With PBEsol, we obtain for SrCaZnGa (Amm2) (remark: without LO-TO splitting) an ω_max(Γ) of 186 cm-1.
With optB88-vdW, we obtain for BaAg2SnS4 (I222, No. 23) a computed bandgap of 0.26 eV. Experiment gives BaAg2SnS4 (I222) a band gap of 1.77 eV (powder, UV-Vis-NIR diffuse reflectance).
With HSE06, we obtain for CaPbCdO2Cl2 (Cm, No. 8) a computed bandgap of 4.04 eV.
With WC, we obtain for Sc2PdAu (P4/mmm, No. 123) a computed bandgap of 0.00 eV.
Calculations on Mg2Cd2ZnS5 (Cm) with HSE06 yield a B0 of 62 GPa.
With HSE06, we obtain for Hf4PtAg (P4/mmm) a formation enthalpy of -0.46 eV per atom.
With MS1, we obtain for TaNbCN (P-6m2) a mean density of states in a window of roughly ±0.2 eV centred on EF of 0.485 states/eV per atom.
With HSE06, we obtain for Ca2AuCuP2 (P-6m2, No. 187) (remark: without LO-TO splitting) an ω_max(Γ) of 285 cm-1.